We ran r2SCAN+rVV10 on the random-alloy phase of ZnSnAsP [I-42d, No. 122] and found that its ΔEf is -0.25 eV per atom.
When BrH2Sc [R-3m, No. 166] is calculated with r2SCAN+rVV10, the ΔEf is -1.08 eV per atom.
When a random alloy of Gd2Ti0.75Sn1.25O7 [Fd-3m] is calculated with DFT (r2SCAN), the ΔEf is -3.09 eV per atom.
Measurements on PtSb (P63/mmc) find a formation enthalpy of -105 kJ/mol (298.15 K, direct synthesis calorimetry). We ran DFT (r2SCAN) on NiAs-type PtSb [P63/mmc] and found that its ΔEf is -0.43 eV per atom.
When the random-alloy phase of NixCu1−xNb2O6 (x = 0.25) [Pbcn, No. 60] is calculated with r2SCAN+U, the ΔEf is -2.54 eV per atom.
When a random alloy of Sn0.625Mn0.375S [Pnma] is calculated with r2SCAN+rVV10 (remark: The cell didn't keep the structure that is given, since its atoms moved up to 1.2 Å from their sites and it was strained by 8%, so its values are those of a distorted form), the ΔEf is -0.64 eV per atom.
We ran DFT (r2SCAN) on a random alloy of Cu2ZnGe0.5Sn0.5S4 [I-42m] and found that its ΔEf is -0.56 eV per atom.
When a random alloy of In2V0.625Ti0.375O5 [Pna21] is calculated with r2SCAN+U, the ΔEf is -2.25 eV per atom.
When Li3O4Ta [P2/c, No. 13] is calculated with DFT (r2SCAN), the ΔEf is -2.71 eV per atom.
We ran DFT (r2SCAN) on the random-alloy phase of MgSixGe1−xN2 (x = 0.5) [Pna2_1, No. 33] and found that its ΔEf is -1.04 eV per atom.
When a random alloy of Ti0.233Zr0.767C [Fm-3m] is calculated with DFT (r2SCAN), the ΔEf is -0.94 eV per atom.
When a random alloy of CuAl0.5Sc0.5O2 [P63/mmc] is calculated with DFT (r2SCAN), the ΔEf is -2.40 eV per atom.
We ran r2SCAN+rVV10 on C14H14Cl2N4Pb [P2/c, No. 13] and found that its ΔEf is -0.10 eV per atom.
We ran DFT (r2SCAN) on the random-alloy phase of (GaxCo1−x)2O3 (x = 0.75) [C2/m, No. 12] and found that its ΔEf is -1.85 eV per atom.
We ran DFT (r2SCAN) on PrMnO3 [Pnma] and found that its ΔEf is -2.94 eV per atom.
We ran r2SCAN+rVV10 on the random-alloy phase of GexZn1−xSe (x = 0.875) [Pnma, No. 62] and found that its ΔEf is -0.24 eV per atom.